Simulation summary

## orthorhombic Hg₄STe₃ (No. 25)
Stillinger-Weber (force field) results
volume: 31.3 Å³/atom

## tetragonal MgTl₂SiS₄ (No. 121)
DFT-HSE06 results
computed band gap: 1.46 eV

## orthorhombic Pb₂ZnS₃ (No. 71)
mBJ results
mean electron mass: 0.31 m_e

## Ga2B4As3Sb3 (P3m1)
PET-OMat-S (machine-learned potential) results
elastic constant C44: 50.45 GPa
Poisson's ratio (Hill average): 0.216
Vickers hardness (empirical estimate): 8.881 GPa
longitudinal speed of sound in a polycrystal: 5.416 km/s
transverse speed of sound in a polycrystal: 3.260 km/s
elastic Debye temperature: 400.0 K

## monoclinic Y₂H₂Te₃Se (No. 6)
PET-OMAD-S+D3(BJ) (machine-learned potential) results
remark: doubtful: it relaxed to a cell whose proportions differ from the given one's by over 8%
bulk modulus: 29 GPa

## tetragonal bismuth oxytelluride (No. 139), (001) biaxial strain, ε_∥ = +1.6%, ε_⊥ = 0
DFT-r2SCAN results
mean distance to the nearest neighbour: 2.584 Å
shortest distance from O to its first shell of neighbours: 2.358 Å
longest distance from O to its first shell of neighbours: 2.358 Å

## Cr3Si-type V₃Pt
optB88-vdW results
density of states within about 0.2 eV of the Fermi level: 1.480 states/eV per atom

## gamma-CuTi-type TiAg, [110] axis strained uniaxially by +0.8%
MACE-MPA-0 (machine-learned potential) results
remark: without LO-TO splitting
top optical phonon: 281 cm-1

## Pb6SiO8 (F-43m)
DFT-HSE06 results
onset of strong absorption (10 per μm): 4.096 eV
reflectance at 589 nm: 13.20 %
refractive index at 589 nm: 2.141
extinction coefficient at 589 nm: 0.000
refractive index at 193 nm: 1.856
extinction coefficient at 193 nm: 1.311

## tetragonal NiGa₂Se₄ (No. 111)
SCAN+rVV10 results
energy of formation: -0.47 eV/atom

## MgAg2Cu (I4/mmm)
DFT-r2SCAN results
energy of formation: -0.05 eV/atom

## cubic ZrNi₄Zn (No. 216)
DFT-HSE06 results
density of states within about 0.2 eV of the Fermi level: 0.444 states/eV per atom

## AlHfBi (P4/nmm)
DFT-PBEsol results
bulk modulus: 77 GPa

## CuNbF6 (Fm-3m)
DFT (LDA) results
mean electron mass: 2.99 m_e

## wurtzite beryllium oxide (No. 186), +3.6% shear, axes [0001] and [1-100]
DFT-r2SCAN results
computed smallest direct gap: 8.425 eV
experiment: unstrained BeO (wurtzite, P63mc): band gap 10.6 eV

## rhombohedral NaYSeTe (No. 160)
DFT-r2SCAN results
remark: doubtful: two programs disagree under PBEsol
hole mass (harmonic mean over directions): 0.428 m_e

## rhombohedral Cu₅S₄Te (No. 160)
DFT-PBEsol results
remark: without LO-TO splitting
top optical phonon: 354 cm-1

## rock salt cadmium oxide
LDA (VWN) results
density of states within about 0.4 eV of the Fermi level: 0.289 states/eV per atom

## LaMg2Cu2 (I4/mmm)
MACE-MPA-0 (machine-learned potential) results
lowest optical phonon at the zone centre (negative if imaginary): 78.81 cm⁻¹

## zinc blende silicon carbide, +2.25% shear, axes [110] and [001]
TASK results
computed band gap: 1.85 eV
experiment: unstrained SiC (3C, F-43m): band gap 2.39 eV

## Ba2NbSnO6 (Fm-3m)
DFT-HSE06 results
remark: doubtful: it includes the strain energy of another functional's geometry
energy of mixing from BaNbO3 and BaSnO3 in the Pm-3m structure: 75.96 meV/atom

## orthorhombic ZrVN₂ (No. 51)
DFT-PBEsol results
longitudinal speed of sound in a polycrystal: 8.262 km/s
transverse speed of sound in a polycrystal: 4.588 km/s
elastic Debye temperature: 700.5 K

## cubic Hf₂MoAu (No. 225)
MACE-MPA-0 (machine-learned potential) results
longitudinal speed of sound in a polycrystal: 4.295 km/s
transverse speed of sound in a polycrystal: 2.217 km/s
elastic Debye temperature: 280.0 K

## ilmenite-type magnesium metagermanate (No. 148)
rigid-ion Morse (force field) results
volume: 9.9 Å³/atom
experiment: volume 9.67 Å³/atom (diffraction)